When C2MnNb4S4 (P2/m) (+1% [100] uniaxial strain) is calculated with DFT-PBEsol, the atomic volume is 13.9 Å^3/atom.
When AgBr4Cu3 (P-43m) ((001) biaxial strain, ε = -1%) is calculated with GFN1-xTB (tight binding), the atomic volume is 26.0 Å^3/atom.
When CdZnSSe (P3m1) is calculated with PBE+D3(BJ), the atomic volume is 24.3 Å^3/atom.
We ran DFT-PBEsol on InN6Sc2Y3 (Pm) and found that its atomic volume is 13.0 Å^3/atom.
When CoFe4Ni3 (I4/mmm) (+3% [001] uniaxial strain) is calculated with DFT-PBEsol, the atomic volume is 10.8 Å^3/atom.
When monoclinic Bi2Rh is calculated with revPBE, the atomic volume is 25.7 Å^3/atom. When it is measured, the volume is 24.14 Å³/atom (diffraction).
We ran DFT-PBEsol on In3N6Sc2Y (P3m1) ((0001) biaxial strain, ε = +2%) and found that its atomic volume is 12.7 Å^3/atom.
When TiWO5 (Cc) (+1.6% biaxial strain in the (100) plane) is calculated with DFT-PBE, the atomic volume is 12.1 Å^3/atom.
When O9Pb3SnTi2 (Pm) is calculated with DFT-r2SCAN, the atomic volume is 13.1 Å^3/atom.
When C2GePb (R3m) is calculated with DFT-PBE, the atomic volume is 18.2 Å^3/atom.
When TaReSe4 (P-6m2) (at 1 GPa) is calculated with PBE+D3(BJ), the atomic volume is 19.9 Å^3/atom.
When Ga3PAs2 (Cm) (+2.4% uniaxial strain along [001]) is calculated with PBE+D3(BJ), the atomic volume is 22.5 Å^3/atom.
We ran DFT (LDA) on AgAuBa2Bi2 (P-6m2) (-2% [0001] uniaxial strain) and found that its atomic volume is 30.3 Å^3/atom.
We ran DFT-PBEsol on scandium aluminate (ScAlO3) (R32) and found that its atomic volume is 10.0 Å^3/atom. Experimentally, ScAlO3 (Pnma) has a volume of 9.30 Å³/atom (293 K, diffraction).
We ran PET-MAD-S 1.6 (machine-learned potential) on HfO8Ru2Ti (P2/m) and found that its atomic volume is 11.1 Å^3/atom.
We ran DFT-PBEsol on Ge4PbSi2Sn (Fmm2) ((001) biaxial strain, ε = -1.5%) and found that its atomic volume is 25.0 Å^3/atom.
When rhombohedral AlBiO3 (R3c) is calculated with MACE-MPA-0 (machine-learned potential), the atomic volume is 11.6 Å^3/atom.
When LaYO3 (P3m1) (-3.6% biaxial strain in the (0001) plane) is calculated with rev-vdW-DF2, the atomic volume is 14.5 Å^3/atom.
When ScGa2In3N6 (C2/m) is calculated with SevenNet-0 (machine-learned potential), the atomic volume is 11.9 Å^3/atom.
When MoS3SeW (Cm) is calculated with GFN1-xTB (tight binding) (remark: doubtful: it relaxed to a cell whose proportions differ from the given one's by over 8%), the atomic volume is 17.5 Å^3/atom.
We ran SevenNet-0 (machine-learned potential) on CdO2Pb (P4mm) (at 3 GPa) and found that its atomic volume is 17.0 Å^3/atom.
When BaClP (Cc) ((001) biaxial strain, ε = -2%) is calculated with DFT-PBEsol, the atomic volume is 28.8 Å^3/atom.
We ran DFT-r2SCAN on Pt2Mo-type VNi2 (Immm) (-1% uniaxial strain along [100]) and found that its atomic volume is 11.1 Å^3/atom. Experiment gives unstrained VNi2 (Immm) a volume of 11.57 Å³/atom (diffraction).
We ran rigid-ion Morse (force field) on CaZn2O3 (P3m1) and found that its atomic volume is 13.7 Å^3/atom.